First-principles data

TlPo (space group Fm-3m); r2SCAN+rVV10; crystallographic density Dx 10.09 g cm⁻³; E_hull (compound itself excluded from the hull) 95 meV/atom; cohesive energy (E_coh) 2.52 eV per atom; density of states at the Fermi energy 0.49 per eV per atom
MgPdH (space group P213, #198), compare: mixture; BEEF-vdW against the same mixture; BEEF-vdW decomposition energy ΔEd (compound minus competing-phase mixture) 126 meV/atom
Mn3SeS2 (space group Imm2, #44); HSE06+D3; theoretical energy gap 3.1 eV
TlPO3 (space group P-421c); DFT-HSE06; theoretical energy gap 4.5 eV
gadolinium fluoride (GdF3) (space group Fm-3m, #225); DFT-r2SCAN (remark: the magnetic order is undecided); net magnetization 1.8 Bohr magnetons per atom [experiment: GdF3 (Pnma): saturation moment per atom 1.75 μB (powder, 2 K, VSM magnetometry)]
KGeSb (space group P63mc); r2SCAN+rVV10; net magnetization 0.0 Bohr magnetons per atom
CaZn2Ge2 (space group I4/mmm); DFT-PBEsol; V/N 19 Å^3/atom [experiment: volume 19.23 Å³/atom (diffraction)]
KYAs2O7 (space group C2, #5); r2SCAN+rVV10; E_form -2.2 eV per atom
BaPaNi2P2 (space group P-3m1, #164); DFT-r2SCAN; spin polarization of the current (negative for minority spin) 0.0 %; lowest Drude plasma frequency in any crystal direction 1.41 eV; largest principal value of the plasma frequency tensor 2.07 eV; resistivity scaling figure of merit ρ0 × λ 30.0 10⁻¹⁶ Ω m²; ρλ figure of merit along the optimum axis 25.5 10⁻¹⁶ Ω m²; resistivity scaling figure of merit ρ0 × λ (worst axis) 46.0 10⁻¹⁶ Ω m²
antimony tribromide (SbBr3) (space group P63/mmc, #194); HSE06+D3; theoretical energy gap 2.9 eV
BiAuBr6 (space group P-1); r2SCAN+rVV10; crystallographic density Dx 5.57 g cm⁻³; E_hull (compound itself excluded from the hull) 71 meV/atom; cohesive energy (E_coh) 2.34 eV per atom
LiSr2ReO6 (space group I4/m, #87); r2SCAN with independent particles and HSE06's gap, where absorption reaches 1 per μm; absorption onset (α = 1 μm⁻¹) 3.64 eV
MgPt (space group P4/mmm); DFT-PBEsol; net magnetization 0.0 Bohr magnetons per atom
KC2N3 (space group C2/c); HSE06+D3; V/N 14 Å^3/atom [experiment: KC2N3 (P21/c): volume 15.18 Å³/atom (diffraction)]
Li3Si2 (space group R-3m, #166); r2SCAN+rVV10; V/N 14 Å^3/atom
K2Be2TeS4 (space group Cccm, #66); DFT-HSE06; theoretical energy gap 2.4 eV
tetragonal lithium metaborate; a fit to the RPA's screening (on r2SCAN's bands); screening wavenumber 1.54 Å⁻¹
Na2Li4S3 (space group I4/mmm); vdW-DF3-opt2; V/N 17 Å^3/atom
K2BiH (space group Pnma, #62); DFT-r2SCAN; V/N 34 Å^3/atom
Mo2CCl2 (space group P-3m1, #164); vdW-DF-cx; crystallographic density Dx 5.61 g cm⁻³; E_hull (compound itself excluded from the hull) 183 meV/atom
ordered TeI0.5Cl0.5 (space group C2/m, #12); HSE06+D3; net magnetization 0.0 Bohr magnetons per atom
LiCa2Ta3O10 (space group I-4m2, #119); DFT-HSE06; V/N 13 Å^3/atom
Ra2BaI3F3 (space group Pmmn); DFT-r2SCAN; crystallographic density Dx 6.17 g cm⁻³; E_hull (compound itself excluded from the hull) 2 meV/atom; cohesive energy (E_coh) 4.42 eV per atom
RbSr3BiO6 (space group R-3c), element: Sr; r2SCAN, harmonic; minimum optical phonon frequency at q = 0 (r2SCAN, imaginary given as negative) 38 cm⁻¹; ω_max(Γ) (r2SCAN, no LO-TO splitting) 533 cm⁻¹; min. cell-doubling phonon freq. (r2SCAN, imaginary as negative) 31 cm⁻¹; largest-magnitude imaginary frequency in the r2SCAN phonon spectrum (shown as negative, 0 if none) 0 cm⁻¹; r²SCAN maximum phonon frequency ω_max 533 cm⁻¹; mean vibrational frequency from the r²SCAN functional 246 cm⁻¹